## orthorhombic GaZn2AgBa [Imm2, orthorhombic]
r2SCAN results
volume: 22.6 Å³/atom

## rhombohedral ZnHg3CdTe5 [R3m, rhombohedral]
PBE0 results
volume: 33.9 Å³/atom

## orthorhombic PbPd2Ca [Immm, orthorhombic]
HISS results
calculated band gap: 0.00 eV

## CsBeAs [P-6m2]
vdW-DF3-opt1 results
remark: doubtful
mean electron effective mass: 0.34 m_e

## cubic GaRbH4 [F-43m, cubic], lattice fixed to that of CsGaH4
r2SCAN results
lowest optical phonon at the zone centre (negative if imaginary): -134.3 cm⁻¹
mean electronic relative permittivity: 2.320
long-wavelength refractive index (mean over directions): 1.523
birefringence (extraordinary less ordinary index): 0.000

## tetragonal Sn4PtIr [P4/mmm, tetragonal]
r2SCAN results
remark: doubtful
Drude plasma energy (along c): 4.807 eV

## orthorhombic MgCa4Te2S3 [Imm2, orthorhombic]
SevenNet-l3i5+D3(BJ) (machine-learned potential) results
remark: doubtful: the cell and its end members may not have kept one structure
energy of mixing from Ca4MgS5 and Ca4MgTe5 in the Immm structure: 68.84 meV/atom

## tetragonal Al3Rh2Mn [P4/mmm, tetragonal], +3% biaxial strain parallel to (110), zero out-of-plane strain
r2SCAN results
remark: without LO-TO splitting
highest zone-center phonon frequency: 367 cm-1

## orthorhombic gold difluoride (AuF2) [Cmce, orthorhombic], +2% [001] uniaxial strain, lateral dimensions fixed
HSE06+D3(BJ) results
calculated band gap: 0.00 eV

## MgGa2Al2 [I4/mmm]
r²SCAN+SOC results
calculated band gap: 0.00 eV

## tetragonal ordered Mg0.6Zn0.4O [I4/mmm, tetragonal], [001]–[100] shear strain: +3.6%
rigid-ion Morse (force field) results
energy relative to the unstrained cell: 4.222 meV/atom
shear stress: 4.026 GPa

## monoclinic ordered Sn0.5Ge1.5C [Cm, monoclinic], under an applied pressure of 8 GPa
HSE06 results
density of states within about 0.2 eV of the Fermi level: 0.230 states/eV per atom

## ilmenite-type manganese metastannate [R-3, rhombohedral]
PBEsol+SOC results
remark: not the ground state
net magnetic moment: 1.00 μB/atom

## monoclinic PtCoSe4 [P2/m, monoclinic], -3% axial strain in the [010] direction
rVV10 results
calculated band gap: 0.00 eV

## zincblende Si0.5Ge0.5 [F-43m, cubic]
r2SCAN results
remark: without LO-TO splitting
highest zone-center phonon frequency: 416 cm-1
expt.: Si0.5Ge0.5 (diamond-type random alloy, Fd-3m): highest zone-centre phonon 490 cm⁻¹ (film, 300 K, Raman scattering)

## Hf2NbRh6Zn3 [Immm], -2.25% uniaxial strain along [010], other dimensions held
r2SCAN results
lowest optical phonon at the zone centre (negative if imaginary): 74.75 cm⁻¹